Simulation summary

When CuFe2Ge2 [Pmma] (compare: mixture) is calculated with DFT-LDA, the volume in LDA is 12.21 Å³ per atom, the formation energy in LDA is -0.145 eV per atom and the largest moment on an atom in LDA is 0.96 μB. Experimentally, it has a volume of 13.39 Å³/atom (diffraction). We ran DFT-LDA on IrSb [P63/mmc] (compare: mixture) and found that its volume in LDA is 18.96 Å³ per atom and its formation energy in LDA is -0.174 eV per atom. We ran DFT-LDA on MnP-type PtSi (compare: elements) and found that its volume in LDA is 14.65 Å³ per atom and its formation energy in LDA is -0.741 eV per atom. Measurements on it find a volume of 14.79 Å³/atom (diffraction) and a formation enthalpy of -120 kJ/mol (298.15 K). When Zn7Mo [Fm-3m] (compare: mixture) is calculated with DFT-LDA, the volume in LDA is 13.59 Å³ per atom and the formation energy in LDA is -0.021 eV per atom.